Ag2GeS3 in Cc, monoclinic, (010)-oriented surface, d_slab = 12.1 Å by r²SCAN -> calculated energy gap 1.38 eV; vs expt.: bulk Ag2GeS3 (Cmc21): band gap = 1.98 eV (optical absorption edge)
Bi2S3O12 in C2/c, Ag substituting for Bi, 1 in 4 by GW (G₀W₀@r2SCAN) (remark: doubtful: a single step from semilocal orbitals may not be sound here) -> calculated largest energy gap near the Fermi level 3.885 eV
W4AlSe8 in F-43m by PBEsol (remark: doubtful: the cell is unstable against strain in DFT) -> elastic constant C11 149.7 GPa, elastic constant C12 73.23 GPa, elastic constant C44 -246.6 GPa
BaCuN in P42/mmc, neutral Cu vacancy, 24-atom cell by PBEsol -> DOS within ~0.4 eV of EF 0.394 states/eV per atom
Y3In3Se2S4 in P1 by PET-OMat-S (machine-learned potential) (remark: doubtful: the cells may differ in a second way, such as a distortion that only some of them made, so their differences needn't come from the stated change) -> polycrystalline shear modulus in the Voigt-Reuss-Hill approximation 12.20 GPa, Hill-averaged Young's modulus 30.07 GPa, mixing enthalpy with respect to R3m YInSe2 and R3m YInS2 0.014 meV/atom
Cs2TaI6 in Fm-3m, (111) surface, 13.1 Å film by PBEsol -> γ_surf 0.07 J m⁻²
ZrTi3Te8 in R-3m, sheet, 2 layers by r2SCAN+D3(BJ) -> workfunction 4.99 eV
Zn2CdS2Se in Cm, monoclinic, neutral cadmium monovacancy (next to 3 S and 1 Se), 36 atoms per supercell by HSE06 (remark: doubtful: the moment doesn't fit the electron count, so bands are partly filled on this k-mesh) -> calculated largest energy gap near the Fermi level 1.917 eV, calculated energy gap between occupied and unoccupied states 0.000 eV, net spin magnetic moment per cell 0.504 μB, maximum atom-resolved spin moment 0.117 μB
CrNi5 in P-62m, (10-10) surface, 14.7 Å film by r²SCAN (remark: doubtful) -> workfunction 4.25 eV
InPdZrMg in F-43m, cubic by PBEsol -> calculated energy gap 0.00 eV
Ru6ScP4 in P-6m2, hexagonal, neutral ruthenium monovacancy (11-fold site), 33 atoms per supercell by PBEsol -> DOS within ~0.4 eV of EF 0.510 states/eV per atom
MgCd2Se3 in C2/m, (100) surface, 11.8 Å film by LDA -> electron affinity 4.61 eV
InAuCa in Pnma, orthorhombic by r2SCAN+D4 -> V/N 23.6 A^3/atom; vs expt.: volume = 23.72 Å³/atom (diffraction)
ZrSc3 in C2/m, monoclinic, niobium substitutional on scandium (site 1 of 3), substituted fraction x = 1/24 by r2SCAN+SOC (remark: doubtful: it includes the strain energy of another functional's geometry) -> ΔE_sub 0.26 eV
HfPt4S4Se6 in C2/m, sheet, 1 layer by r2SCAN+D3(BJ) -> energy of cleavage 0.40 J m⁻²
CuGaOS in P21/c, (001) surface, 14.7 Å film by HSEsol -> ionization potential (IP) 5.69 eV
2H-niobium disulfide in P63/mmc, hexagonal, rhenium substitutional on niobium, 25% Re doping by r2SCAN+D3(BJ) -> a-axis length 3.312 Å, lattice constant c 11.71 Å, mean dopant–neighbour distance over the 6 closest atoms 2.397 Å, relative variation of the volume per atom -2.957 %
PdTi4S8 in I-4m2, tetragonal, neutral palladium antisite on the titanium site, 26-atom supercell, referenced to the pure elements by r2SCAN+SOC -> defect formation enthalpy ΔHf 3.78 eV
Mg2LaSi2 in P4/mmm, Zn substituting for Si, 1 in 16 by r²SCAN -> ΔE_sub 0.59 eV
AlBN2 in Pc, (010) surface, 5.6 Å film by SevenNet-0 (machine-learned potential) -> γ_surf 1.81 J m⁻²
CrAg2Br6 in R-3, rhombohedral, sheet, 2-layer stack by r2SCAN+rVV10 -> magnetic moment per atom 0.22 μB per atom
MoTaSe4 in Pm, monoclinic by r2SCAN+D3(BJ)-ATM+SOC -> DOS within ~0.2 eV of EF 0.478 states/eV per atom
AgHS in Ama2, (110) surface, 10.8 Å film by HSE12s -> calculated smallest direct gap 2.732 eV
Pd4Mo in I4/m, tetragonal by TM -> DOS within ~0.4 eV of EF 0.798 states/eV per atom